With WC, we obtain for PtNi3Ge2 (P4mm) a density of states N(E) averaged over approximately E_F ± 0.2 eV of 0.235 states/eV per atom.
With PBEsol, we obtain for K2Ba2AsP (P-4m2, tetragonal) (remark: doubtful) a hole effective mass (harmonic mean over directions) of 1.175 m₀.
Calculations on Al6GaP4As3 (R3m) with HISS yield a computed energy band gap of 2.02 eV.
Calculations on Y6MoO12 (R-3) (+1.5% uniaxial strain along [11-20]) with r²SCAN yield an atomic volume of 13.5 Å3/atom.
In experiments on unstrained InSe (R3m), the band gap is 1.26 eV (300 K, Photoluminescence). Calculations on γ-InSe (R3m, rhombohedral) (-1% [1-100] uniaxial strain) with rVV10 (remark: doubtful: the gap is so narrow that the bands may be crossed or inverted) yield a computed energy band gap of 0.04 eV.
Calculations on Au5Ag (P-6m2, hexagonal) with PET-OMAD-S (machine-learned potential) yield an atomic volume of 16.9 Å3/atom.
With HSE06+D3(BJ), we obtain for Sr2H4SeS3 (Cm, monoclinic) (uniaxial strain ∥ [001]: -3%, transverse dimensions constant) (remark: without LO-TO splitting) a maximum zone-center phonon frequency (no LO-TO splitting) of 2716 cm^-1.
With r²SCAN+SOC, we obtain for A15 V3Au ((001) plane strained biaxially by -2.4%) an energy relative to the unstrained structure of 23.39 meV atom⁻¹ and a mean in-plane normal stress in the tension-positive convention of -11.52 GPa.
With PBEsol+DMFT, we obtain for YTi3 (P6_3/mmc, hexagonal) a computed energy band gap of 0.00 eV.
When unstrained LiO (P63/mmc) is measured, the optical gap is 3.0 eV (powder, 295 K, UV/Vis diffuse reflectance). With HISS, we obtain for hexagonal LiO ((11-20) plane strained biaxially by +1%) a computed min. direct gap of 5.556 eV.
With HSE06, we obtain for Hf5Au (Cmmm, orthorhombic) an atomic volume of 21.5 Å3/atom.
Calculations on TiHfAu (P-3m1, trigonal) with PBEsol yield a density of states N(E) averaged over approximately E_F ± 0.2 eV of 1.095 states/eV per atom, a VRH shear modulus G of 33.10 GPa, a modulus of elasticity (Hill average) of 92.01 GPa, a second-order elastic constant C11 of 195.7 GPa, a second-order elastic constant C12 of 103.0 GPa and a second-order elastic constant C13 of 98.33 GPa.